According to r²SCAN, EuTiCr3As5 (Pnma) has a ρ of 6.47 g/cm3, an energy above the convex hull of competing phases of 25 meV/atom, a cohesive energy per atom of 3.88 eV/atom and a D(EF) of 0.28 per eV per atom.
At the r²SCAN level, a (100) slab of CaCu2O2 (I41/amd) (remark: may be polar) shows a surface formation energy of 0.98 J/m^2.
At the HSE06 level, CsKAuBi (Ama2) shows a computed minimum vertical gap between the valence and conduction bands of 1.55 eV and a computed E_gap with SO coupling of 1.28 eV.
At the r²SCAN level, Cu4ZnO3 (Pmmm) shows a maximum local magnetic moment of 0.61 μ_B, a magnetization of 0.00 T, a magnitude of the spin polarisation of the Fermi-level density of states of 16 % and an energetic preference for ferromagnetism over the lowest-lying alternative ordering of -41 meV per magnetic atom.
According to r²SCAN, Ag3VO4 (silver orthovanadate) (P21212) has a volume of 14.1 Å³ per atom. Experiment gives Ag3VO4 (C2/c) a volume of 14.55 Å³/atom (153 K, diffraction).
At the r2SCAN+U level, Y2Cu2O5 (P21/m) shows a total magnetic moment per atom of 0.00 Bohr magnetons per atom.
According to r²SCAN, ScZr3N5 (Cm) (no spin) has a volume of 13.2 Å³ per atom.
At the r2SCAN+U level, MgV2O3 (Immm) shows a formation energy from the elements of -2.43 eV/atom.
According to HSE06, Cs5Pt4In (I-4) has a computed minimum vertical gap between the valence and conduction bands of 1.05 eV and a computed E_gap with SO coupling of 0.73 eV.
At the r2SCAN+rVV10 level, Zr2SnO6 (P21/c) shows a ρ of 6.18 g/cm3, an energy above the convex hull of competing phases of 21 meV/atom and a cohesive energy per atom of 6.78 eV/atom.
According to r2SCAN+U, Y8Cu4MnFe3O20 (Pm) has a modulus of rigidity of 44 GPa and a modulus of elasticity of 121 GPa.
According to HSE06+D3, GaTe2O4F3 (C2/c) has a total magnetic moment per atom of 0.00 Bohr magnetons per atom.
According to r2SCAN+rVV10, TbSn3Bi5 (P2/m) has a volume of 30.9 Å³ per atom.
At the r²SCAN level, LaNiMn2N3 (Immm) shows a formation energy from the elements of -0.78 eV/atom.
According to r²SCAN, La3Nb2Ge2 (P4/mmm) has a total magnetic moment per atom of 0.00 Bohr magnetons per atom.
According to r²SCAN, Mg3FeInN4 (P1) has a total magnetic moment per atom of 0.00 Bohr magnetons per atom.
According to the RPA on formation and cohesion (on r2SCAN's orbitals), SiO2 (I-42d) has a RPA formation energy of -3.04 eV/atom and a cohesive energy E_coh from ACFDT-RPA of 6.17 eV/atom. As measured, SiO2 (low quartz (α-quartz), P3121) has a formation enthalpy of -910.9 kJ/mol (298 K). As measured, SiO2 (α-quartz, P3221) has a cohesive energy of 1859 kJ/mol, or 6.4226 eV per atom (298 K, enthalpy of atomisation from thermochemical data).
At the r2SCAN+U level, MgTi3O4 (C2/m) shows a maximum local magnetic moment of 1.03 μ_B, a magnetization of 0.00 T and a magnitude of the spin polarisation of the Fermi-level density of states of 0.00 %.
At the r2SCAN+U level, TiIrF5 (R-3) shows a formation energy from the elements of -2.73 eV/atom.
At the r2SCAN+rVV10 level, InBS3 (P21/c) shows a computed E_gap of 2.05 eV.
At the r²SCAN level, HfCuGeAs (P4/nmm) shows a formation energy from the elements of -0.56 eV/atom.
According to r²SCAN, Ba3Mn3O7 (C2/c) has a volume of 14.6 Å³ per atom.
At the r²SCAN level, a (331) slab of CdPo (cadmium polonide) (F-43m) shows a surface formation energy of 0.30 J/m^2.
At the r²SCAN level, Zn4CO (P1) shows a total magnetic moment per atom of 0.00 Bohr magnetons per atom.